Simulation summary

HfPd3 [Pm-3m]
functional: MS-PBEl
calculated band gap: 0.00 eV

high-pressure clinoenstatite (MgSiO3) [C2/c], -0.75% biaxial strain in the (001) plane
functional: mBJ
calculated band gap: 6.88 eV
experiment: unstrained MgSiO3 (enstatite, Pbca): band gap 8.8 eV (300 K, normal-incidence specular reflectance)

In2CF2 [P-3m1]
functional: PBE0
calculated band gap: 1.01 eV

Ba2WAlO6 [Fm-3m]
functional: LAK
calculated band gap: 0.00 eV

In4Ga2P3As3 [P3m1]
functional: HSE
calculated band gap: 0.81 eV

PdCoO2 delafossite, (10-10) plane strained biaxially by +0.8%
functional: HSEsol+SOC
calculated band gap: 0.00 eV
experiment: unstrained PdCoO2 (delafossite, R-3m): band gap 0 eV (metallic, no gap)

FrCs2K3Br6 [C2/m]
functional: r²SCAN
calculated band gap: 4.77 eV

anatase HfO2, 3 GPa
functional: LDA
calculated band gap: 4.37 eV
experiment: HfO2 (phase not stated) at ambient pressure: band gap 5.5 eV (approximate)

Ti3C2Ge [P63/mmc], +1.6% biaxial strain in the (0001) plane
functional: HSE
calculated band gap: 0.00 eV
experiment: unstrained Ti3C2Ge (MAX phase, P63/mmc): band gap 0 eV (a metal, no gap)

AgMn2InTe4 [I-42m]
functional: HISS
calculated band gap: 2.43 eV

Zn4GeSe5 [I4]
functional: MS2
calculated band gap: 0.92 eV

BaCaIr2Ge6 [Amm2], at 9 GPa
functional: r²SCAN+SOC
calculated band gap: 0.00 eV

BiGaO3 [Cm]
functional: HSE
calculated band gap: 3.35 eV

ScAgSn [Imm2], keeping the ScAgGa lattice
functional: HSE
calculated band gap: 0.00 eV

ZnCdHfO4 [Amm2]
functional: WC
calculated band gap: 1.60 eV

ordered Mg0.5Zn0.5O [I4_1/amd]
functional: TPSSh
calculated band gap: 2.93 eV
experiment: Mg0.5Zn0.5O (alloy): band gap 4.5 eV (film)

AlWN3 [P2_1/m]
functional: HSE
calculated band gap: 2.59 eV

ScMo5 [C2/m]
functional: AM05
calculated band gap: 0.00 eV

Sr2Sb2O5 [C2/m]
functional: N12
calculated band gap: 1.64 eV

Sc2NiAl [P4/mmm], keeping the Sc2NiIn lattice
functional: MS0
calculated band gap: 0.00 eV

TiCuAl5 [P4/mmm]
functional: LDA
calculated band gap: 0.00 eV

Sc2InN3 [Immm], ε_[100] = +2%, uniaxial
functional: GGA-PBEsol
calculated band gap: 1.08 eV

SrTiF5 [C2/c], 4.5 GPa
functional: r²SCANh
calculated band gap: 2.49 eV

GeSnC3 [R-3m]
functional: SCAN+rVV10
calculated band gap: 0.00 eV